Compound	Symmetry	System	Method	Result	experiment
ilmenite-type nickel titanium trioxide	-	-	r2SCAN+rVV10	E_f -2.53 eV/atom	formation enthalpy -1202 kJ/mol (298 K, Kubaschewski's thermochemical tables)
CsCrBr2Cl	P4/mmm	-	r2SCAN+rVV10	E_f -1.60 eV/atom	-
V6ReSb	Pm-3	-	r²SCAN	calculated density 8.93 g cm⁻³; formation energy ΔE_cp relative to the most competing phases 80 meV/atom; cohesive energy 4.98 eV/atom; D(E_F) 0.65 per eV per atom	-
CeNiIn2	Cmcm	-	r²SCAN	volume per atom 22.0 Å³ per atom	-
Ba2TaMoO6	Pmma	-	r²SCAN	total magnetic moment per atom 0.00 μ_B/atom	-
LiLaGeO4	I-4	-	GGA-PBE	total magnetic moment per atom 0.00 μ_B/atom	-
gillespite (BaFeSi4O10)	-	-	r2SCAN+U	volume per atom 14.4 Å³ per atom	volume 14.19 Å³/atom (diffraction)
PaNS	P4/nmm	no spin	r2SCAN+rVV10	incompressibility 163 GPa	-
KGd2CrS5	Cmcm	-	GGA-PBE	theoretical band gap 0.67 eV	-
silver(III) fluoride (AgF3)	R-3c	-	GGA-PBE	E_f -1.02 eV/atom	-
CuBr	Cmme	-	HSE06+D3	E_f -0.28 eV/atom	CuBr (F-43m): formation enthalpy -104.6 kJ/mol (298 K)
LiBi2AuSe4	C2/c	-	r2SCAN with spin-orbit coupling	r²SCAN spin-splitting energy ΔE at the VBM 0.000 meV; r2SCAN-calculated Rashba SOC parameter α of the VB edge 0.00 eV Å; r2SCAN spin splitting at the conduction band minimum 0.000 meV; Rashba parameter at the conduction band minimum (r2SCAN) 0.00 eV Å; valley splitting at the valence band maximum (r2SCAN) 0.000 meV	-
Rb2AuAlC6	Pmm2	-	DD-r2SCANH with spin-orbit coupling	smallest vertical gap relative to the band gap E_g, both from DD-r2SCANH 0.00 eV	-
CaNi4Mn3O12	Im-3	-	r²SCAN	volume per atom 9.3 Å³ per atom	-
chromium(III) oxyhydroxide (CrO(OH))	Pnma	-	r²SCAN	incompressibility 147 GPa	CrO(OH) (Pmn21): bulk modulus 191 GPa (300 K, synchrotron X-ray diffraction to 6.2 GPa)
BaMgTe2	Pnma	-	r2SCAN+rVV10	volume per atom 36.3 Å³ per atom	-
RbAgPd2O4	I4/mmm	-	r²SCAN	E_f -0.56 eV/atom	-
potassium pyrosulphate (K2S2O7)	Cm	-	r²SCAN	formation energy ΔE_cp relative to the most competing phases 30 meV/atom	-
KIBr2	Pa-3	-	r²SCAN	total magnetic moment per atom 0.00 μ_B/atom	-
Na2AuNbO2	P-6m2	-	r²SCAN	E_f -1.67 eV/atom	-
LiPbCuO4	Imma	-	HSE06	theoretical band gap 1.63 eV	-
KPdAlCl6	P2_1/m	-	r²SCAN	volume per atom 32.7 Å³ per atom	-
Cs2NiSbAs	P21/m	-	r²SCAN	calculated density 4.92 g cm⁻³; formation energy ΔE_cp relative to the most competing phases 37 meV/atom; cohesive energy 2.79 eV/atom	-
KTcO(PO4)	C2/c	-	HSE06	volume per atom 12.5 Å³ per atom	-